Computed values

With PBEsol, we obtain for the (101) surface plane of RhAu4 (I4/m) (10.2 Å slab) (remark: doubtful) a density of states within about 0.2 eV of the Fermi energy of 0.848 states/eV per atom. Calculations on WPd2 (I4/mmm) with LAK yield a density of states within about 0.4 eV of the Fermi energy of 0.669 states/eV per atom. Calculations on Ta substituting for Nb in Sr3Nb4O12 (Im-3) (1 in 8) with vdW-DF2 yield a substitution energy E_sub of -0.4 eV. Calculations on Ge(i)^{×} in Sc4InGeC2 (P-6m2) (32-atom supercell, elemental reference states) with PBEsol yield a formation energy E_f of 1.2 eV. With r²SCAN+rVV10, we obtain for wurtzite CdTe (P63mc) a calculated direct band gap of 1.160 eV. As measured, CdTe (P63mc) has a band gap of 1.47 eV (film, UV-Vis absorption). With r²SCAN+rVV10, we obtain for a sheet of ThSe2Cl2 (C2/m) (3 layers) a CBM depth below vacuum of 4.5 eV. Calculations on Hf4AlGe7 (C2) with vdW-DF-C09 yield a density of states within about 0.4 eV of the Fermi energy of 0.227 states/eV per atom. Calculations on a neutral Li interstitial in Ba2SiS4 (P21/m) (28-atom cell, from the pure elements) with PET-OMat-S (machine-learned potential) yield a formation energy E_f of -0.4 eV. With r2SCAN, we obtain for the (110) surface of BaCaCdAsBi (Cmc21) (8.9 Å film) an E_surf of 0.7 J/m². With r2SCAN, we obtain for YAuO (P4/nmm) a lattice parameter along the a axis of 3.848 Å and a c-axis lattice parameter of 7.198 Å. With PBEsol, we obtain for a slab model of the (001) surface of LaPd4Sn6 (thickness t ≈ 10 Å (ordered-cell indices), In substitution at the outermost Sn sites) a density of states within about 0.2 eV of the Fermi energy of 0.591 states/eV per atom. Calculations on the (110) surface plane of Ge4C (C2/m) (14.4 Å slab) with PBEsol yield an E_surf of 0.9 J/m². Calculations on a neutral O interstitial in Cu6BiO8 (Fm-3m) (30-atom cell) with r²SCAN+D3(BJ) yield a density of states within about 0.4 eV of the Fermi energy of 0.587 states/eV per atom. With r2SCAN, we obtain for O(i)^{×} in Mn3PtN (P-4m2) (40-atom supercell, elemental reference states) a formation energy E_f of -0.6 eV. Calculations on the (110) surface plane of TiFeCuAl (F-43m) (8.3 Å slab) with rMS-RPBEl (remark: doubtful) yield a work function φ of 4.2 eV. Calculations on the (110) surface plane of Cd2SPo (I-42d) (6.7 Å slab) with MS0 yield an ionization potential of 5.3 eV. Calculations on a 2D slab of TaW4S8Se2 (Cm) (2-layer slab) with HISS yield a density of states within about 0.2 eV of the Fermi energy of 0.170 states/eV per atom. Calculations on the (10-10) surface of Y2IrGa3 (P63/mmc) (14.1 Å film) with HSE06 yield a calculated bandgap of 0.0 eV. With r2SCAN, we obtain for a neutral La vacancy (next to 1 Ga, 3 La and 2 Si) in La8Ga2Si (P-1) (33-atom cell) a mean outward relaxation of the nearest neighbours around the defect of -0.092 Å and a max. displacement of host atoms of 0.758 Å. Calculations on Sn(i)^{×} in Na2SnBr4 (Cmmm) (periodic cell with 28 atoms) with r2SCAN yield a calculated width of the largest electronic gap close to EF of 1.746 eV and a calculated HOMO-LUMO energy gap ΔEHL of 0.782 eV. Calculations on As(Co) in fct CoPt (sublattice concentration 1/16) with N12 yield a density of states within about 0.4 eV of the Fermi energy of 1.210 states/eV per atom, a spin polarization around the Fermi energy of -60.44 % and a max. atomic spin moment ms of 1.808 Bohr magnetons. With PBEsol, we obtain for the (001) surface plane of TaIrSi (Pnma) (10.9 Å slab) a calculated bandgap of 0.0 eV. Calculations on VFe2Ni (P4/mmm) with PBEsol (remark: doubtful) yield a density of states within about 0.4 eV of the Fermi energy of 0.887 states/eV per atom, a spin polarization around the Fermi energy of -31.25 % and a max. atomic spin moment ms of 1.648 Bohr magnetons. Calculations on a slab model of the (110) surface of Sc2CoGa (thickness ≈ 9 Å, Al substituted for the outermost Ga) with HSEsol yield a work function φ of 3.8 eV.